Computed values

According to AK13, CaB2SiO6 (space group R-3, rhombohedral) has a directional harmonic mean hole mass ⟨1/mh*⟩⁻¹ of 3.102 mₑ.

According to hybrid DFT (HSE06), InPd3 (space group P63/mmc, hexagonal) (remark: doubtful: it includes the strain energy of another functional's geometry) has a formation energy of -0.62 eV atom⁻¹. Experiment gives InPd3 (I4/mmm) a formation enthalpy of -212.6 kJ/mol (powder, 320 K, liquid-tin solution calorimetry).

At the hybrid DFT (HSE06) level, CdZn3Se2Te2 (space group Pm) (-3.6% biaxial strain in the (010) plane) shows an atomic volume of 26.3 Å³ per atom.

At the PBEsol+SOC level, SnAg2BeTe4 (space group I-42m, tetragonal) shows a density of states within about 0.2 eV of the Fermi energy of 0.190 states/eV per atom.

According to PET-OMat-S (machine-learned potential), Al3Ga3P2Sb4 (space group P3m1, trigonal) (+1.5% strain applied along the [11-20] axis) has a lowest zone-center optical phonon frequency (negative if imaginary) of 29.89 cm-1.

At the DFT (r2SCAN) level, Cu3WMg2 (space group P4/mmm, tetragonal) shows a formation energy of 0.14 eV atom⁻¹.

At the DFT (r2SCAN) level, ZnHgMgS3 (space group Imm2, orthorhombic) shows a theoretical smallest valence-to-conduction band gap at the same k-point of 1.659 eV.

At the EAM (force field) level, rhenium (Re) (space group Pm-3n, cubic) shows an atomic volume of 14.7 Å³ per atom. Measurements on Re (P63/mmc) find a volume of 14.71 Å³/atom (diffraction).